{"compound": "RhNiAuIn", "space_group": "F-43m", "system": "neutral Ni vacancy, 32-atom cell, from the pure elements", "method": "HSE06 hybrid DFT", "remark": "doubtful: it includes the strain energy of another functional's geometry", "formation enthalpy [eV]": 0.24}
{"compound": "Ba₂F₂BrI", "space_group": "P4mm", "system": "Hᵢ⁰ center, 24-atom cell", "method": "GGA-PBEsol", "remark": "doubtful: two programs disagree under PBEsol", "largest atomic spin magnetic moment [μB]": 0.582}
{"compound": "alpha-magnesium sesquicarbide", "system": "Ag_{Mg} center, 1 in 16", "method": "r2SCAN meta-GGA", "calculated max. energy gap near E_F [eV]": 1.586, "calculated HOMO-LUMO energy gap ΔE_HL [eV]": 0.000}
{"compound": "Al₃NiCa₃Si₂(101̄0)", "space_group": "P6̄2m", "system": "5.9 Å film", "method": "r2SCAN meta-GGA", "E_surf [J m⁻²]": 1.24}
{"compound": "ScGe₂TaO₈", "space_group": "I4̄m2", "system": "N_{O} center (site 1 of 2), 1 in 32", "method": "GGA-PBEsol", "net spin magnetisation per cell [μB]": 1, "largest atomic spin magnetic moment [μB]": 0.575}
{"compound": "In₂Ni₂Ca", "space_group": "P1̄", "method": "PET-OMat-S (machine-learned potential)", "bulk modulus K [GPa]": 65}
{"compound": "ZnCd₂MgSe₄(112̄0)", "space_group": "P3m1", "system": "10.5 Å film", "method": "r²SCAN+D3(BJ)", "conduction band minimum below the vacuum level [eV]": 3.91}
{"compound": "Pb3CdSn2Se6", "space_group": "P1", "system": "neutral Cd-on-Pb antisite (site 3 of 3), 24-atom cell", "method": "DFT-LDA", "calculated max. energy gap near E_F [eV]": 0.418, "calculated HOMO-LUMO energy gap ΔE_HL [eV]": 0.418}
{"compound": "La₅P₄S(001)", "space_group": "I4/mmm", "system": "14.9 Å film", "method": "r2SCAN meta-GGA", "E_surf [J m⁻²]": 0.71}
{"compound": "TaRh2Al", "space_group": "I4/mmm", "system": "(100) surface, 8.1 Å film", "method": "mBEEF", "work function φ [eV]": 4.71}
{"compound": "hexagonal tungsten carbide", "system": "Nb_{W} center, 1 in 18", "method": "r2SCAN meta-GGA", "electronic DOS in a window of about ±0.4 eV centered on the Fermi energy [states/eV per atom]": 0.190}
{"compound": "Zr2Ni2Ag", "space_group": "P4/mbm", "method": "DFT-LDA", "electronic DOS in a window of about ±0.4 eV centered on the Fermi energy [states/eV per atom]": 0.761}
{"compound": "ordered Ga₀.₆Al₀.₄P(100)", "space_group": "Imm2", "system": "7.7 Å film", "method": "EV93", "conduction band minimum below the vacuum level [eV]": 3.67}
{"compound": "TiTa₂O₆", "space_group": "P4₂/mnm", "system": "Ta_{Ti}⁰ center, 36-atom cell", "method": "HSE06 hybrid DFT", "electronic DOS in a window of about ±0.4 eV centered on the Fermi energy [states/eV per atom]": 0.041, "near-E_F spin polarization [%]": -36.37, "net spin magnetisation per cell [μB]": 1, "largest atomic spin magnetic moment [μB]": 0.766}
{"compound": "ordered Cd₀.₅Zn₀.₅S", "space_group": "I4̄2d", "method": "vdW-DF-cx", "bulk modulus K [GPa]": 66}
{"compound": "Ga₂S₃ (gallium(III) sulfide)", "system": "nanosheet", "method": "SG4", "ionisation energy [eV]": 6.45}
{"compound": "CuTlS", "space_group": "P4/nmm", "experiment": "a = 3.922, c = 8.123 Å (X-ray diffraction)", "method": "r²SCAN+rVV10", "a-axis lattice constant [angstrom]": 3.859, "cell parameter along the c axis [angstrom]": 8.248, "density [g/cc]": 8.113, "mean NN distance [angstrom]": 2.616, "avg. interlayer spacing [angstrom]": 8.248}
{"compound": "YSeF (yttrium fluoroselenide)", "space_group": "P2₁/m", "system": "P_{Se} center (site 4 of 4), 1 in 16", "method": "GGA-PBEsol", "remark": "doubtful", "net spin magnetisation per cell [μB]": 0.333, "largest atomic spin magnetic moment [μB]": 0.147}
{"compound": "GaAgMg₂Se₄(100)", "space_group": "I4̄2m", "system": "14.9 Å film", "method": "GGA-PBEsol", "E_surf [J m⁻²]": 0.72}
{"compound": "ordered Sn₀.₈Ge₀.₂Se₂", "space_group": "C2/m", "system": "nanosheet, 2 layers", "method": "HSE03", "ionisation energy [eV]": 6.33}
{"compound": "Al₂NiPd₆", "space_group": "Fmmm", "method": "GGA-PBEsol", "remark": "without LO-TO splitting", "top zone-centre optical mode [cm⁻¹]": 325}
{"compound": "InBa₃Se₄Br", "space_group": "Fmmm", "system": "Cl_{Br} center, 1 in 4", "method": "r2SCAN meta-GGA", "a-axis lattice constant [angstrom]": 12.32, "b-axis lattice constant [angstrom]": 12.32, "cell parameter along the c axis [angstrom]": 15.10, "⟨d_NN⟩ (dopant site, 4-fold coordination) [angstrom]": 3.250, "volumetric strain based on volume per atom [%]": -0.569}
{"compound": "NbRhO₄(001)", "space_group": "P2/c", "system": "5.1 Å film", "method": "MACE-MPA-0 (machine-learned potential)", "E_surf [J m⁻²]": 0.90}
{"compound": "ordered InTe₀.₅Se₀.₅", "space_group": "P6₃mc", "method": "MACE-MPA-0+D3(BJ) (machine-learned potential)", "remark": "without LO-TO splitting", "top zone-centre optical mode [cm⁻¹]": 205}